SbInSe2Te [R3m, #160]
functional: r²SCAN0
remark: doubtful: the step to a band edge, which was taken from another method's bands, may not hold here
calculated smallest direct gap: 1.071 eV

IrCu2Al3 [Fmm2]
functional: r2SCAN meta-GGA
volume: 13.7 Å³ per atom

Ba3HfSn2O9 [Cmmm, #65]
functional: SevenNet-l3i5 (machine-learned potential)
bulk modulus: 146 GPa

Cu2TiWO6 [R3, #146]
functional: DFT (PBE)
volume: 10.8 Å³ per atom

copper(I) oxide (Cu2O) [Pn-3m, #224], +4.5% shear strain between [001] and [110]
functional: DFT (PBE)
remark: without LO-TO splitting
highest zone-center phonon frequency: 613 cm⁻¹
measured: unstrained Cu2O (cuprite, Pn-3m): highest zone-centre phonon = 605 cm⁻¹ (single crystal, infrared reflectance with Kramers-Kronig transformation)

HfSiC2 [P63mc, #186], +1.6% biaxial strain in the (0001) plane, other dimensions held
functional: HSE06 hybrid DFT
calculated smallest direct gap: 2.027 eV

GaAl2B2As5 [Imm2, #44], -3% uniaxial strain along [100], other dimensions held
functional: MACE-MPA-0+D3(BJ) (machine-learned potential)
remark: without LO-TO splitting
highest zone-center phonon frequency: 476 cm⁻¹

In2AlGaO6 [Cm]
functional: MACE-MPA-0 (machine-learned potential)
shear modulus (Hill average): 58.90 GPa
Young's modulus (Hill average): 153.8 GPa
Poisson's ratio (Hill average): 0.305
longitudinal speed of sound in a polycrystal: 6.127 km/s
transverse speed of sound in a polycrystal: 3.243 km/s
elastic Debye temperature: 464.8 K

V2CN [P-3m1, #164], no spin
functional: DFT (PBE)
calculated band gap: 0.00 eV

Fe3CoPdNi [Cm]
functional: EAM (force field)
volume: 12.1 Å³ per atom

FeNi2 [I4/mmm, #139]
functional: DFT-LDA
volume: 10.2 Å³ per atom

Ag2SbPS4 [C2/m]
functional: PET-OMAD-S (machine-learned potential)
lowest optical phonon at the zone centre (negative if imaginary): -214.3 cm⁻¹

Ir2ZnSi2 [P-3m1, #164], +1.5% biaxial strain in the (0001) plane
functional: PET-MAD-S 1.6 (machine-learned potential)
volume: 14.8 Å³ per atom

InAl2N3 [Cc, #9], -0.75% biaxial strain in the (001) plane
functional: DFT (PBEsol)
hole mass (harmonic mean over directions): 0.722 m_e
energy relative to the unstrained cell: 1.688 meV/atom
mean in-plane stress, positive in tension: -2.911 GPa

Y2PCl3 [P4/mmm, #123], +0.75% biaxial strain in the (100) plane
functional: DFT (PBEsol)
lattice constant c: 5.270 Å
density: 3.297 g/cm³
mean distance to the nearest neighbour: 2.667 Å
shortest distance from Y to its first shell of neighbours: 2.635 Å
longest distance from Y to its first shell of neighbours: 2.756 Å
strain normal to the (100) plane: -0.136 %

Cd3SSe2 [R3, #146]
functional: PET-OMAD-S (machine-learned potential)
volume: 27.0 Å³ per atom

cadmium stannate (Cd2SnO4) [Fd-3m, #227]
functional: SevenNet-l3i5 (machine-learned potential)
formation energy: -1.22 eV per atom

body-centered cubic niobium
functional: DFT-LDA
density of states within about 0.2 eV of the Fermi level: 1.467 states/eV per atom
mean Fermi velocity: 5.785 10⁵ m/s

iron(II) bromide (FeBr2) [P-3m1, #164], on the lattice of FeCl2
functional: r²SCAN+rVV10
density of states within about 0.2 eV of the Fermi level: 0.605 states/eV per atom
mean Fermi velocity: 1.987 10⁵ m/s
spin polarisation near the Fermi level: -100 %
largest spin moment on one atom: 3.532 μB
measured: unstrained FeBr2 (CdI2-type, P-3m1): ordered moment = 4.4 μB (for Fe)

tin nitride (Sn3N4) [I-43d, #220]
functional: PBE+D3
remark: doubtful: it includes the strain energy of another functional's geometry
formation energy: 0.29 eV per atom

Co3NiSi4 [R3], -4.5% uniaxial strain along [1-100]
functional: MACE-MPA-0 (machine-learned potential)
energy relative to the unstrained cell: 21.82 meV/atom
uniaxial stress, positive in tension: -14.39 GPa

PdB [Pnma, #62]
functional: r2SCAN meta-GGA
density of states within about 0.2 eV of the Fermi level: 0.330 states/eV per atom

ordered W0.5Mo0.5N [P3m1, #156], -0.8% biaxial strain in the (0001) plane
functional: PET-OMat-S (machine-learned potential)
energy relative to the unstrained cell: 3.181 meV/atom
mean in-plane stress, positive in tension: -6.285 GPa

zirconium nickel tin (ZrNiSn) [F-43m, #216], on the lattice of ZrPtSn
functional: DFT (PBEsol)
largest spin moment on one atom: 0.000 μB
Poisson's ratio (Hill average): 0.188
longitudinal speed of sound in a polycrystal: 4.570 km/s
transverse speed of sound in a polycrystal: 2.832 km/s
elastic Debye temperature: 335.9 K
measured: unstrained ZrNiSn (F-43m): Debye temperature = 398 K (from elastic constants, speeds of sound); unstrained ZrNiSn (half-Heusler, F-43m): Poisson's ratio = 0.249 (polycrystal, hot-pressed)

Ru9Pt [P-6m2, #187], -1.5% biaxial strain in the (10-10) plane
functional: r2SCAN meta-GGA
lattice constant c: 21.17 Å
density: 13.67 g/cm³
mean distance to the nearest neighbour: 2.600 Å
shortest distance from Ru to its first shell of neighbours: 2.569 Å
longest distance from Ru to its first shell of neighbours: 2.737 Å
strain normal to the (10-10) plane: 1.085 %

InBP2 [P-6m2, #187]
functional: DFT-LDA
remark: without LO-TO splitting
highest zone-center phonon frequency: 539 cm⁻¹

InGaAs2 [P3m1], -0.8% biaxial strain in the (0001) plane
functional: MACE-MPA-0 (machine-learned potential)
remark: without LO-TO splitting
highest zone-center phonon frequency: 240 cm⁻¹

InScO3 [R3m, #160]
functional: DFT (PBEsol)
volume: 12.8 Å³ per atom

Sc2LuAlO6 [P-6m2]
functional: DFT-LDA
remark: doubtful: it includes the strain energy of another functional's geometry
formation energy: -3.60 eV per atom

Si2CGe [Cm], +1% uniaxial strain along [100]
functional: r2SCAN meta-GGA
volume: 14.7 Å³ per atom

NbVC2 [P4/mmm]
functional: DFT (PBEsol)
lowest optical phonon at the zone centre (negative if imaginary): 227.0 cm⁻¹

ordered Hf0.25Zr0.75O2 [Amm2, #38]
functional: DFT (PBEsol)
calculated band gap: 4.07 eV